Calculated properties

CrS in P6₃/mmc, -1.2% equibiaxial strain in (0001) by DFT (LDA) => total magnetic moment per atom 0.00 μ_B/atom
Co₃CuAl₄ in P3m1, fixed Co₃CuIn₄ cell by optB86b-vdW (remark: doubtful: a control may not isolate what it is meant to, or may not be quite as described) => total magnetic moment per atom 0.47 μ_B/atom
Mo₂Ir₃Co₃ in Pm by DFT (r2SCAN) => total magnetic moment per atom 0.43 μ_B/atom
ordered Zr₀.₅Ti₀.₅TaO₄ in P2/m, at 7.5 GPa by hybrid DFT (HSE06) => total magnetic moment per atom 0.17 μ_B/atom
FePt in Amm2 by DFT-PBEsol => total magnetic moment per atom 1.58 μ_B/atom; vs experimental value: FePt (P4/mmm): saturation moment per atom = 1.7 μB (magnetization)
bcc Fe in Im3̄m, -2.4% [111] uniaxial strain, lateral dimensions fixed by DFT-PBEsol => total magnetic moment per atom 2.06 μ_B/atom; vs experimental value: unstrained Fe (bcc, Im-3m): saturation moment per atom = 2.2 μB (0 K)
RuPtAgAl in F4̄3m by PBEsol+SOC => total magnetic moment per atom 0.14 μ_B/atom
ordered VS₀.₅Se₁.₅ in Pmm2 by rVV10 => total magnetic moment per atom 0.30 μ_B/atom
FeAg₂ZnO₄ in P2/m, up-up-down spin configuration by BEEF-vdW => total magnetic moment per atom 0.08 μ_B/atom
CsCl-type MnPd, +2.4% biaxial (001) strain at constant perpendicular cell length by WC (remark: not the ground state) => total magnetic moment per atom 2.21 μ_B/atom
FeNi₂Te₄ in C2/m by DFT-PBEsol => total magnetic moment per atom 0.05 μ_B/atom
VCo₃ in I4/mmm, fixed VPd₃ cell by DFT (r2SCAN) (remark: doubtful) => total magnetic moment per atom 0.77 μ_B/atom
MnRu₄Si₃ in I4/mmm by DFT (r2SCAN) => total magnetic moment per atom 0.00 μ_B/atom
VPtS₃Se in Pm, fixed SnPtS₃Se cell by hybrid DFT (HSE06) => total magnetic moment per atom 0.20 μ_B/atom
CmPd₃ in Pm3̄m, ε_[110] = +1.5%, uniaxial by DFT (r2SCAN) => total magnetic moment per atom 0.00 μ_B/atom
Co₃Ti₂S₂ in R3̄m, fixed Co₃Sn₂S₂ cell by hybrid DFT (HSE06) (remark: doubtful) => total magnetic moment per atom 0.14 μ_B/atom
K₆Fe₂O₅ in Cm, +1.6% [001] uniaxial strain, lateral dimensions fixed by DFT-PBEsol => total magnetic moment per atom 0.00 μ_B/atom
CuMoF₆ in P3 by DFT-PBEsol (remark: doubtful) => total magnetic moment per atom 0.12 μ_B/atom
WC-type VC by PBEsol+SOC => total magnetic moment per atom 0.28 μ_B/atom
Co₂O₃ in Ia3̄, fixed Mn₂O₃ cell by LAK => total magnetic moment per atom 1.02 μ_B/atom
Ir₅CoAl₄ in P4/mmm, +1% biaxial (001) strain at constant perpendicular cell length by DFT-PBEsol => total magnetic moment per atom 0.28 μ_B/atom
FeCoPtNi5 in Pmm2 by DFT (r2SCAN) => total magnetic moment per atom 1.10 μ_B/atom
Sr₃ZrFeRuO₉ in P3m1 by DFT-PBEsol => total magnetic moment per atom 0.27 μ_B/atom
CrMn₂ in Fd3̄m, fixed WMn₂ cell by DFT-PBEsol => total magnetic moment per atom 0.00 μ_B/atom
FeCd₂SeTe₂ in C2/m, fixed FeGe₂SeTe₂ cell by DFT-PBEsol (remark: doubtful: the cell's symmetry or starting geometry may have kept it from a lower structure) => total magnetic moment per atom 0.00 μ_B/atom
KTiSe2 in C2/c, on the lattice of RbTiSe2 by DFT (r2SCAN) => total magnetic moment per atom 0.25 μ_B/atom
PVO₄ in Cmcm by DFT-PBEsol => total magnetic moment per atom 0.33 μ_B/atom
UPd₅Al₂ in I4/mmm, +2.25% equibiaxial strain in (110) by r2SCAN-L => total magnetic moment per atom 0.31 μ_B/atom
Mn₂₁B₆As₂ in Fm3̄m by DFT-PBE => total magnetic moment per atom 0.62 μ_B/atom
MnTiVSe₄ in Cm, ↑↑↓↓ by WC => total magnetic moment per atom 0.00 μ_B/atom
Mn₂SbBi in R3̄m by rSCAN => total magnetic moment per atom 2.03 μ_B/atom
MnAu₅Al in P4/mmm by DFT (r2SCAN) => total magnetic moment per atom 0.00 μ_B/atom